Simulation summary

Sn2CGe (P3m1, trigonal) / MACE-MPA-0 (machine-learned potential) / incompressibility: 65 GPa
NaLaTi2O6 (P4/mmm, tetragonal) / MACE-MPA-0+D3(BJ) (machine-learned potential) (remark: without LO-TO splitting) / highest optical phonon frequency at Γ: 805 1/cm
B3 ZnO / GW (G₀W₀@LDA) / calculated band-gap energy: 2.22 eV [lab value: band gap = 3.27 eV (zinc blende)]
ordered Sn0.25Si0.75O2 (Cmmm, orthorhombic), Cmm2 site ordering / PBE / energy relative to the Cmmm ordering: 0.000 meV/atom
Ti5SiC6 (P31m, trigonal) / PBEsol / cell volume per atom: 11.5 Å³ per atom
ordered W0.5Mo0.5S2, two-dimensional structure, +1.5% in-plane uniaxial strain perpendicular to the shortest lattice vector, other dimensions fixed / Stillinger-Weber (force field) / E(ε) − E(0): 2.268 meV/atom / σ_2D (uniaxial, tensile positive): 1.694 N/m
thortveitite-type Mn2V2O7 / PBE+U / cell volume per atom: 13.3 Å³ per atom [lab value: volume = 12.85 Å³/atom (diffraction)]
Ni3Ag3Sn2 (Pm, monoclinic) / PBEsol / cell parameter a: 5.224 Å / b-axis length: 4.333 Å / lattice constant c: 5.447 Å / density: 9.941 g/cm^3 / average nearest-neighbor distance ⟨d_NN⟩: 2.588 Å / β (conventional cell): 93.11 °
ordered Mg0.5Zn0.5Te (P3m1, trigonal), biaxial ε_∥ = +4.5%, (11-20) plane / PBEsol (remark: doubtful) / static dielectric constant: 10.7
PbZrO3 (Amm2, orthorhombic), biaxial ε_∥ = +3%, (001) plane / PBEsol / distance from Zr to its farthest first-shell neighbor: 2.193 Å / strain perpendicular to the (001) plane: -2.721 %
TaNbCo4 (P-6m2), +2.4% biaxial strain in the (0001) plane / PBEsol (remark: doubtful) / maximum local spin moment: 1.157 μB
ordered ZnS0.5Se0.5 (P3m1, trigonal) / Stillinger-Weber (force field) / cell volume per atom: 21.3 Å³ per atom